[PBEsol] ordered Nb3In0.5Ga0.5 (Pm-3), +2.4% uniaxial deformation along [111]: atomic volume = 17.6 A^3/atom
[optB88-vdW] rock salt GaTe (Fm-3m), at p = 6 GPa: atomic volume = 23.6 A^3/atom; vs experimental value: GaTe (C2/m) at ambient pressure: volume 29.94 Å³/atom (diffraction)
[CHGNet 0.3.0 (machine-learned potential)] Ba2HfSTe2Se (Immm), -0.8% biaxial strain in the (010) plane: atomic volume = 33.1 A^3/atom
[r2SCAN+D3(BJ)] MnPtO4 (manganese platinum oxide) (C2/m): atomic volume = 11.2 A^3/atom
[rev-vdW-DF2] ordered NiSe1.5S0.5 (Cm): atomic volume = 17.2 A^3/atom
[PET-OMat-S+D3(BJ) (machine-learned potential)] C16Cl8N2 (P-1): atomic volume = 16.0 A^3/atom
[PBEsol] Mn3P4 (Immm): atomic volume = 12.4 A^3/atom
[MACE-MPA-0 (machine-learned potential)] intermetallic Fe5Co6In (Immm), -1.6% isotropic strain within the (001) plane: atomic volume = 12.0 A^3/atom